C4H6Cl10Ge4 [P-1] (+1% uniaxial strain along [010]) was studied in DFT-LDA, where its computed smallest direct gap equals 3.909 eV.
rutile TiO2 was studied in GW (G₀W₀@HSE06), where its computed smallest direct gap equals 3.634 eV. Experiment gives it a smallest direct gap of 3.2 eV (rutile).
Within r2SCAN meta-GGA, orthorhombic Pb1 Se3 Zr1 [Pnma] is found to have a computed smallest direct gap of 1.162 eV.
Within HSE06+D3, trigonal Ga3 In5 Se4 Te4 [P3m1] (at 2 GPa) is found to have a computed smallest direct gap of 0.667 eV.
orthorhombic Ca3 S4 Sr1 [Cmmm] was studied in DD-PBE0, where its computed smallest direct gap equals 3.750 eV.
rhombohedral As2 Pb1 S4 [R-3m] was studied in GAM, where its computed smallest direct gap equals 1.177 eV.
Within GGA-PBEsol, monoclinic Ga2S3 [Cc] (+2.4% biaxial strain in the (001) plane) is found to have a computed smallest direct gap of 1.645 eV. Experiment gives unstrained Ga2S3 (monoclinic, Cc) a band gap of 3.05 eV (single crystal, 300 K, thermoreflectance).
Within TASK, SiSe2 [P-3m1] is found to have a computed smallest direct gap of 2.152 eV.
LiSeO2F [P21/m] was studied in vdW-DF-cx, where its computed smallest direct gap equals 2.510 eV.
monoclinic As1 Ge2 Mg2 P3 [C2] was studied in r2SCAN meta-GGA, where its computed smallest direct gap equals 1.686 eV.
Al3Ga3S6TeSe2 [Cm] (+3% biaxial strain in the (001) plane, other dimensions held) was studied in DFT-LDA, where its computed smallest direct gap equals 0.558 eV.
Within DD-r2SCANH, C12H4N4S3 [Pna21] is found to have a computed smallest direct gap of 2.677 eV.
tetragonal C2 Cu1 Na1 [P4/mmm] was studied in r2SCAN0, where its computed smallest direct gap equals 3.102 eV and its median energy of the optical transitions equals 6.831 eV.
triclinic C2H7N3O2 [P-1] (-2.4% biaxial strain in the (010) plane) was studied in rVV10, where its computed smallest direct gap equals 3.440 eV.
Within r2SCAN meta-GGA, rhombohedral Ge6 S1 Se6 Sn1 [R3m] is found to have a computed smallest direct gap of 0.541 eV.
tetragonal Be1 Cd3 Te4 [I-42m] (+2.25% shear strain between [100] and [001]) was studied in LC-ωPBE, where its computed smallest direct gap equals 6.333 eV.
Within DD-PBE0, triclinic C5H12Cl2N4OZn [P-1] (at 6 GPa) is found to have a computed smallest direct gap of 7.027 eV.
Sn3Ge2Si7 [P3m1] (+2% biaxial strain in the (11-20) plane) was studied in r2SCAN meta-GGA (remark: doubtful: the gap is so narrow that the bands may be crossed or inverted), where its computed smallest direct gap equals 0.128 eV.
tetragonal La1 Nb1 O4 [I4_1/amd] (on the lattice of LuNbO4) was studied in r2SCAN meta-GGA, where its computed smallest direct gap equals 4.979 eV. Measurements on unstrained La1 Nb1 O4 (monoclinic fergusonite, C2/c) find a band gap of 4.35 eV (powder, UV-vis diffuse reflectance).
Within HSE06 hybrid DFT, Li3AcSb2 [P-3m1] is found to have a computed smallest direct gap of 1.214 eV and a hole mass (harmonic mean over directions) of 0.283 m_e.
Within HSE06+D3, C2H4P4 [Cc] is found to have a computed smallest direct gap of 3.141 eV and a hole mass (harmonic mean over directions) of 2.235 m_e.
Ba2BiSbO2Te3 [Cm] was studied in TASK, where its computed smallest direct gap equals 1.683 eV.
hexagonal Cl5 Sb1 [P6_3/mmc] (at 0.5 GPa) was studied in r2SCAN+D4, where its computed smallest direct gap equals 1.922 eV.
monoclinic Hf1 S3 Se5 Zr3 [Cm] (+3% shear strain between [010] and [100]) was studied in HSE06+D3, where its computed smallest direct gap equals 1.211 eV, its energy relative to the unstrained cell equals 0.638 meV/atom and its shear stress equals 0.234 GPa.
Sc2GaF9 [P-3m1] (-3.6% uniaxial strain along [0001]) was studied in GLLB-SC, where its computed smallest direct gap equals 11.41 eV.
Within HSE06+D3, BiAs5Se6Te3 [P3m1] (on the lattice of BiSb5Se6Te3) is found to have a computed smallest direct gap of 0.613 eV.
orthorhombic Al1 Ga1 Se3 [Pmm2] was studied in HSE06 hybrid DFT, where its computed smallest direct gap equals 1.873 eV and its hole mass (harmonic mean over directions) equals 0.798 m_e.
Within HSE06 hybrid DFT, rhombohedral F6 Rh1 Sb1 [R-3] is found to have a computed smallest direct gap of 3.477 eV.
orthorhombic Na2 O4 Se1 [Cmcm] (+1.5% uniaxial strain along [010]) was studied in GGA-PBEsol, where its computed smallest direct gap equals 3.436 eV.
monoclinic Hf1 Pt1 Se8 Sn2 [P2/m] was studied in r2SCAN+rVV10, where its computed smallest direct gap equals 0.721 eV.
Within r2SCAN meta-GGA, rhombohedral F6 In1 Tl1 [R-3] is found to have a computed smallest direct gap of 3.481 eV.
Within HSE06 hybrid DFT, tetragonal Li1 Mo1 Na1 O4 [I-4] is found to have a computed smallest direct gap of 6.364 eV.